DFT results

compound	space group	theory	average volume per atom [Å^3/atom]	measured
Pb₂ZnF₆	#64	r2SCAN meta-GGA	13.7	-
Au2BrCl	C2/m	r²SCAN+rVV10	25.1	-
TlAuS₂	#47	r²SCAN+rVV10	24.5	-
LiFePdF₆	#146	r²SCAN+U	12.4	-
Mn4FeAu	P4/mmm	r2SCAN meta-GGA	14.5	-
La3CuMn4O12	R32	r²SCAN+U	11.3	-
AuSe₂Cl	#63	optB86b-vdW	22.9	-
Na₃LuSnO₅	#12	r2SCAN meta-GGA	12.3	-
K₃InF₆	#14	DFT (PBE)	18.7	K3InF6 (Fd-3): volume = 17.36 Å³/atom (diffraction)
Na₂Ga₃H₁₁	#6	r2SCAN meta-GGA	13.8	-
CsCaBi	#62	HSEsol	40.5	-
diphosphorus triselenide	#5	optB86b-vdW	25.0	-
Ba₃Pb₄Te₇	#146	r²SCAN+rVV10	38.1	-
Cs2RbAg3	P-3m1	r2SCAN meta-GGA	52.2	-
Hf₂RuPt	#225	r2SCAN meta-GGA	17.6	-
KNaCoO₃	#4	HSE06 hybrid DFT	16.2	-